Calculated properties

formula; space group; system; lab value; method; remark; result
NbBiSr₂O₆; P4/mmm; -; -; r2SCAN+rVV10; -; electronic DOS in a window of about ±0.2 eV centered on the Fermi energy 0.131 states/eV per atom
Ni₃PdSi₄; Pmc2₁; -; -; PBEsol; -; electronic DOS in a window of about ±0.4 eV centered on the Fermi energy 0.290 states/eV per atom
TaAgS₃; R3c; -; -; LDA; -; calculated E_g 0.49 eV
ZrSnSr₂O₆; I4/m; -; -; optB88-vdW; doubtful; hole effective mass (harmonic mean over directions) 2.507 mₑ
ordered Mg₀.₂₅Cd₀.₂₅Zn₀.₅O; Pm; -0.8% biaxial strain in the (001) plane; -; PBE; -; conduction-band effective mass 0.17 mₑ
TiNaNBr; R3m; -1% biaxial strain in the (11-20) plane; -; CHGNet 0.3.0 (machine-learned potential); -; volume 16.3 Å^3/atom
NaNiF₃; Pm3̄m; on the lattice of NiHgF3; unstrained NaNiF3 (orthorhombic, Pnma): ordered moment = 2 μB (for Ni, 4.2 K); r2SCAN; -; largest local spin magnetic moment μ_spin 1.777 μ_B
AlGaO₃; Cm; -; -; PBE; -; conduction-band effective mass 0.31 mₑ
Al2GeSiO7; Cm; -; -; SevenNet-0 (machine-learned potential); -; volume 10.8 Å^3/atom
cubic boron arsenide; -; +2.25% shear strain between [001] and [110]; -; PBEsol; -; static dielectric constant ε_0 10.0
Fe₂MnSi; R3̄m; +1.5% biaxial strain in the (11-20) plane; unstrained Fe2MnSi (Fm-3m): volume = 10.92 Å³/atom (diffraction); PBE; doubtful; volume 11.1 Å^3/atom
MnS; P63/mmc; -; MnS (F-43m): volume = 21.95 Å³/atom (diffraction); PBE; -; volume 16.1 Å^3/atom
CoAgO₄; Amm2; -; -; PBEsol; -; formation energy -0.14 eV per atom
TiWCo4; Pmma; -; -; r2SCAN; -; total magnetic moment per atom 1.04 μB/atom
FeHfSr₂O₆; Fm3̄m; -; -; SevenNet-l3i5 (machine-learned potential); without LO-TO splitting; highest phonon wavenumber at q = 0 (without LO–TO splitting) 698 cm^-1
ordered Hg₀.₂₅Mg₀.₇₅S₀.₅Se₀.₅; P3m1; -; -; PBEsol; -; "hole effective mass (harmonic mean over directions) 0.377 mₑ; G_VRH 15.66 GPa; modulus of elasticity (Hill average) 42.78 GPa; elastic stiffness constant C11 76.17 GPa; elastic stiffness constant C12 46.25 GPa"
ZnGeO₂; Cmc2₁; -; -; GW (G₀W₀@PBE); -; calculated min. direct gap 2.952 eV
PtLiF₆; R3̄; +1% uniaxial strain along [0001]; -; PBE; -; "electronic DOS in a window of about ±0.2 eV centered on the Fermi energy 1.015 states/eV per atom; total energy per atom referenced to zero strain 0.100 meV atom⁻¹; uniaxial normal stress (compression negative) 0.364 GPa"
GaSc₆N₇; Immm; +1% biaxial strain in the (100) plane; -; PET-MAD-S 1.6 (machine-learned potential); -; "total energy per atom referenced to zero strain 3.182 meV atom⁻¹; ⟨σ_∥⟩ (tension positive) 4.544 GPa"
Ga2CS; P3m1; +3% biaxial strain in the (0001) plane, other dimensions held; -; PBE; -; "total energy per atom referenced to zero strain 21.85 meV atom⁻¹; ⟨σ_∥⟩ (tension positive) 6.696 GPa"
Co₂Fe₁₅Dy₂C; C2/m; -; -; PBE; -; formation energy -0.04 eV per atom
Cd2Hg2S3Se; P3m1; +2% biaxial strain in the (10-10) plane; -; PBE; without LO-TO splitting; highest phonon wavenumber at q = 0 (without LO–TO splitting) 262 cm^-1
Ni₂CoSi₆; P3̄m1; -1.5% biaxial strain in the (0001) plane; -; PBE; -; "electronic DOS in a window of about ±0.2 eV centered on the Fermi energy 0.178 states/eV per atom; total energy per atom referenced to zero strain 5.659 meV atom⁻¹; ⟨σ_∥⟩ (tension positive) -5.076 GPa"
CdZnSSe; P3m1; -; Cd0.5Zn0.5S0.5Se0.5 (wurtzite, P63mc): band gap = 2.43 eV (film, 300 K, optical transmission); HSE06+D3(BJ); -; calculated min. direct gap 1.901 eV